Calculated properties

Co4Ni3Pd (#10) | PBEsol | net magnetic moment μ 1.13 μB/atom
oxygen (#92), under 4 GPa | rVV10+SOC | net magnetic moment μ 1.00 μB/atom
Fe4Co3Pd (I4/mmm) | r²SCAN | net magnetic moment μ 2.17 μB/atom
Ca2CuF8 (#12) | HSE06 | net magnetic moment μ 0.09 μB/atom
Fe3Ni5 (#123), under 9 GPa | MS2 | net magnetic moment μ 1.43 μB/atom
CdCoOS (P4/nmm) | MS2 | net magnetic moment μ 0.61 μB/atom
K2MnS2 (#72), uniaxially strained by +1.5% along [100], zero transverse strain | r²SCAN | net magnetic moment μ 1.00 μB/atom
SrCrO2 (#123), (100) in-plane biaxial strain of +2% | vdW-DF2 | net magnetic moment μ 0.00 μB/atom
Pt4CoAl5 (P4/mmm), +3% shear strain between [001] and [100] | HSE06 | net magnetic moment μ 0.12 μB/atom
manganese(II) oxide (#166), (0001) in-plane biaxial strain of -1.2% | PBEsol | net magnetic moment μ 0.00 μB/atom
tetragonal SRO (#140), under 4.5 GPa | r²SCAN | net magnetic moment μ 0.40 μB/atom; vs experiment: SrRuO3 (orthorhombic distorted perovskite (GdFeO3 type), Pnma) at ambient pressure: saturation moment per atom 0.28 μB (high-field magnetization)
Ti3TaRu3Co (#99) | HSE06 | net magnetic moment μ 0.24 μB/atom
MnCu4Al5 (#123), at the lattice parameters of MnCu4Zn5 | PBEsol | net magnetic moment μ 0.23 μB/atom
CrRh4 (#87), (001) in-plane biaxial strain of -3% | PBEsol+SOC | net magnetic moment μ 0.30 μB/atom
FeGe2F6 (P-1), -3% biaxial strain in the (001) plane | SCAN+rVV10 | net magnetic moment μ 0.44 μB/atom
SrFeCr2O8 (P-3m1), -1% uniaxial strain along [11-20] | LDA | net magnetic moment μ 0.33 μB/atom